Calculated properties

Task: estimate the WC result for anatase O2Ti [No. 141].
Answer: average volume per atom 11.3 A^3/atom
Experimentally, O2Ti (I41/amd) has a volume of 11.36 Å³/atom (diffraction).

Task: estimate the DFT (PBEsol) result for AsFeInN [No. 156].
Answer: average volume per atom 15.5 A^3/atom

Task: estimate the GFN1-xTB (tight binding) result for CoNiSi2 [No. 26].
Answer: average volume per atom 13.0 A^3/atom

Task: estimate the DFT (PBEsol) result for Mg2SnCdSe4 [P4/mmm].
Answer: mean density of states in a window of roughly ±0.2 eV centred on EF 0.111 states/eV per atom